Simulation summary

monoclinic GaB$_4$P$_5$ in Cm by GFN1-xTB (tight binding) => K$_0$ 130 GPa
cubic CuAl in Pm$\bar{3}$m, in the unit cell of NiAl by MACE-MPA-0 (machine-learned potential) => K$_0$ 189 GPa
monoclinic GaInSb$_2$ in C2/m by DFT-PBE => K$_0$ 49 GPa
rhombohedral TiCrC$_2$ in R$\bar{3}$m by SevenNet-l3i5 (machine-learned potential) => K$_0$ 251 GPa
CsCl-type ScCu by DFT-PBEsol => K$_0$ 97 GPa
tetragonal Hf$_2$RuN$_3$ in I4/mmm by PET-OMat-S (machine-learned potential) => K$_0$ 245 GPa
L12 TiPt$_3$ by DFT-PBEsol => K$_0$ 268 GPa
Cd3SSeTe in P3m1 by DFT-PBE => K$_0$ 43 GPa
Be3CdS2Te2 in R3m, on the lattice of Be3ZnS2Te2 by MACE-MPA-0 (machine-learned potential) => K$_0$ 74 GPa
hexagonal K$_2$CdZnBi$_2$ in P$\bar{6}$m2 by DFT-r2SCAN => K$_0$ 21 GPa
Cd2SnGeO6 in R3 by MACE-MPA-0 (machine-learned potential) => K$_0$ 133 GPa
monoclinic SrLuAl$_4$Ge$_4$ in P2/m by PET-MAD-S 1.6 (machine-learned potential) => K$_0$ 66 GPa
cubic nickel (Ni) in Fm$\bar{3}$m by DFT-PBE => K$_0$ 194 GPa [lab value: bulk modulus 186 GPa]
trigonal Y$_3$ScIn$_4$B$_4$N$_{12}$ in P3m1 by PET-MAD-S 1.6 (machine-learned potential) => K$_0$ 88 GPa
ZnTiAg2 in Fm-3m by PET-OMAD-S (machine-learned potential) => K$_0$ 118 GPa
rocksalt nickel monoxide by rigid-ion Morse (force field) (remark: not the ground state) => K$_0$ 195 GPa [lab value: bulk modulus 199 GPa (bunsenite, isothermal, XRD compression)]
tetragonal Li$_2$ZrWO$_6$ in P4/m by r2SCAN+rVV10 => K$_0$ 151 GPa
tetragonal BAlSb$_2$ in P$\bar{4}$m2 by revPBE+D3(BJ) => K$_0$ 74 GPa
TaWCN in Pmm2 by SevenNet-l3i5 (machine-learned potential) => K$_0$ 308 GPa
tetragonal SrPbTi$_2$O$_6$ in P4mm by SevenNet-l3i5+D3(BJ) (machine-learned potential) (remark: doubtful: the cell is unstable against strain in DFT) => K$_0$ 123 GPa
rhombohedral Sc$_4$GaN$_5$ in R$\bar{3}$m by DFT-PBEsol => K$_0$ 215 GPa
monoclinic SnCdTeSe in C2 by DFT-PBE => K$_0$ 33 GPa
fcc aluminum by DFT-PBEsol => K$_0$ 83 GPa [lab value: bulk modulus 70 GPa]
body-centered cubic niobium metal by GFN1-xTB (tight binding) => K$_0$ 101 GPa [lab value: bulk modulus 171 GPa (bcc)]